Simulation summary

Sc3RhCo2 in I4/mmm, 4.5 GPa by PBEsol+DMFT -> computed band gap 0.00 eV
AuSb3O6 in P2/m by r2SCANh -> computed band gap 1.04 eV
MgAs2 in Cmce, using the MgP2 cell parameters by hybrid DFT (HSE06) -> computed band gap 0.78 eV
MnAl2TiO6 in R3 by hybrid DFT (HSE06) (remark: not the ground state) -> computed band gap 3.38 eV
Ne in Fm-3m by HISS -> computed band gap 16.00 eV [observed: Ne (Fm-3m): band gap = 21.58 eV (at an unstated temperature, by optical transmission, on a film)]
C14H24Si2 in C2/m by HSE06+D3 -> computed band gap 5.74 eV
YScO3 in Pnma by DD-PBE0 -> computed band gap 6.62 eV [observed: YScO3 (phase not stated): band gap = 5.8 eV (film, co-sputtered on Ge)]
C10H10AuN2Te8 in P-1 by B3PW91 (remark: doubtful) -> computed band gap 0.39 eV
BeAg2SnS4 in I-42m by r2SCAN0 -> computed band gap 2.53 eV
Hf2Nb2WC5 in R3m by HSE12s -> computed band gap 0.00 eV
HgSnS2 in Amm2, using the PbSnS2 cell parameters by rev-vdW-DF2 -> computed band gap 0.00 eV
Ti2Cr in I4/mmm, +3% (001) biaxial strain by hybrid DFT (HSE06) -> computed band gap 0.00 eV